Calculated properties

Calculations on CoSi₂ [P4/mmm] with GGA-PBE (remark: doubtful) yield a magnetic moment per atom of 0.1 Bohr magnetons per atom.
With GGA-PBEsol, we obtain for TaNbC₂ [P6̄] (at the lattice parameters of TaNbN₂) a ⟨d_NN⟩ of 2.116 Å and an avg. NN distance at the C site (5 neighbors) of 2.133 Å.
With PET-OMat-S (machine-learned potential), we obtain for Al2AsP [P3m1] a lowest optical phonon frequency at Γ (imaginary shown as negative) of 86.39 cm^-1.
Calculations on MgZnO2 [P-6m2] with r²SCAN yield an atomic volume of 11 Å³ per atom.
Calculations on KRbFBr [Pmmm] (P = 3 GPa) with HSE06@PBE yield a theoretical VBM–CBM gap of 6.1 eV.
Calculations on K₂Al₂SO₃ [R3̄m] with SevenNet-0 (machine-learned potential) yield a formation energy per atom of -2.2 eV per atom.
Calculations on ZrTi₃Si₃Ge [Pm] (ε_biax = -2.4% in the (001) plane) with GGA-PBEsol yield an atomic volume of 15 Å³ per atom.
With rev-vdW-DF2, we obtain for NbSi₇C₄Ge₄ [P3m1] a mass per unit volume of 4.372 g/cm3, a ⟨d_NN⟩ of 2.127 Å, an a-axis length of 3.035 Å, a unit-cell edge length c of 29.89 Å and an avg. NN distance at the Nb site (10 neighbors) of 2.904 Å.
With r²SCAN, we obtain for Si₃CSn₂ [P3m1] (ε_biax = +4.5% in the (0001) plane) an ε_⊥ (normal to the (0001) plane) of -1.567 %.
Calculations on Ag₂NiSn [P4/nmm] with GGA-PBEsol yield a formation energy per atom of -0.1 eV per atom.
With r²SCAN, we obtain for NaInTe2 [I4/mcm] a m_h* (harmonic average over directions) of 0.522 m_0.
Calculations on Na₂Re₂AsP [P4mm] (ε_biax = -1.5% in the (001) plane) with GGA-PBE yield a D(E) averaged from about 0.2 eV below to about 0.2 eV above E_F of 0.486 states/eV per atom, a strain energy E_s of 6.141 meV per atom and an average of the two in-plane principal stresses (tension taken as positive) of -3.557 GPa.
With GW (G0W0 from PBE), we obtain for In₂ClI [Amm2] (ε_biax = +3.6% in the (001) plane) a theoretical VBM–CBM gap of 2.2 eV.
Calculations on rhombohedral KNbO3 [R3m] (+2% uniaxial strain along [0001]) with GGA-PBE yield an ε_s of 23. When unstrained KNbO3 (Amm2) is measured, the static permittivity is 700 (293 K, approximate value).
With GGA-PBEsol, we obtain for orthorhombic CaCl₂ [Pnnm] (ε_biax = -2% in the (100) plane) a lowest optical phonon frequency at Γ (imaginary shown as negative) of 47.83 cm^-1, an ε_∞ (isotropic average) of 2.921 and an isotropically averaged refractive index n(λ → ∞) of 1.709. When unstrained CaCl2 (Pnnm) is measured, the refractive index is 1.52 (at 589 nm, 298 K).
With r²SCAN, we obtain for PtNi₃Pb₄ [R3m] a D(E) averaged from about 0.2 eV below to about 0.2 eV above E_F of 0.497 states/eV per atom.
Calculations on SnSi2Ge3 [Imm2] (+1% uniaxial strain along [001]) with optB88-vdW yield an atomic volume of 25 Å³ per atom.
With DFT-LDA, we obtain for CdI2-type HfSe₂ an atomic volume of 23 Å³ per atom.
With GW (G0W0 from LDA), we obtain for rock-salt NaI ([111] axis strained uniaxially by -1.5%) a theoretical direct band gap of 5.581 eV. In experiments on unstrained NaI (Fm-3m), the band gap is 5.9 eV (at an uncertain temperature).
With r²SCAN, we obtain for Sn₄Ge₉C₃ [P3m1] a lowest optical phonon frequency at Γ (imaginary shown as negative) of 28.03 cm^-1.
With PET-OMat-S (machine-learned potential), we obtain for FePd3 [P4/mmm] (remark: not the ground state) a lowest optical phonon frequency at Γ (imaginary shown as negative) of 96.68 cm^-1.
Calculations on TlI [Fm-3m] with PET-MAD-S 1.6 (machine-learned potential) (remark: doubtful: it includes the strain energy of another functional's geometry) yield a formation energy per atom of -0.9 eV per atom. As measured, TlI (Cmcm) has a formation enthalpy of -29.7 kcal/mol (298 K).
With rev-vdW-DF2, we obtain for GaAlBN3 [Cm] an average electron effective mass of 0.62 m_0.
Calculations on LiLaTiNbO₆ [F4̄3m] with r²SCAN yield a D(E) averaged from about 0.2 eV below to about 0.2 eV above E_F of 0.206 states/eV per atom.